DFT results

## Cd2TeSe (P-4m2), -4.5% biaxial strain in the (001) plane
PBE results
remark: without LO-TO splitting
top optical phonon: 164 cm-1

## BaTiPCl (R3m)
PBEsol results
density: 4.562 g/cm³
mean distance to the nearest neighbour: 2.677 Å
lattice constant a: 3.848 Å
lattice constant c: 21.43 Å
mean distance from the Ti site to its 6 nearest neighbours: 2.623 Å

## HgBr2, sheet
LDA results
remark: without LO-TO splitting
top optical phonon: 175 cm-1

## half-Heusler ScPtSb
r²SCAN results
lowest optical phonon at the zone centre (negative if imaginary): 153.7 cm⁻¹

## Y2GaAlN4 (P2/m), lattice fixed to that of Y2ScAlN4
LDA results
calculated smallest direct gap: 1.064 eV

## high tridymite (SiO2), (10-10) biaxial strain, ε = +0.8%
HSE06@PBE results
calculated band gap: 7.2 eV
observed: unstrained SiO2 (phase not stated): band gap = 8.8 eV (approximate value)

## rutile HfO2 (P42/mnm)
r²SCAN results
calculated band gap: 4.5 eV
observed: HfO2 (phase not stated): band gap = 5.9 eV

## TaSbO5 (Pm)
PBEsol results
transverse speed of sound in a polycrystal: 3.210 km/s
elastic Debye temperature: 447.6 K

## Mn2NiAuSb2 (R3m)
vdW-DF-cx results
net moment: 1.5 μB/atom

## BaSrGa10 (P6/mmm)
PET-OMAD-S (machine-learned potential) results
shear modulus (Hill average): 14.83 GPa
Young's modulus (Hill average): 40.37 GPa
elastic constant C11: 66.31 GPa
elastic constant C12: 33.63 GPa
elastic constant C13: 39.65 GPa
elastic constant C33: 83.47 GPa

## HfZrS4, isolated sheet
PBEsol results
electron affinity: 5.3 eV

## h-BN (P63/mmc)
LDA results
remark: without LO-TO splitting
top optical phonon: 1423 cm-1
observed: highest zone-centre phonon = 1370 cm⁻¹ (hexagonal, Lorentz oscillator parameters from literature infrared data)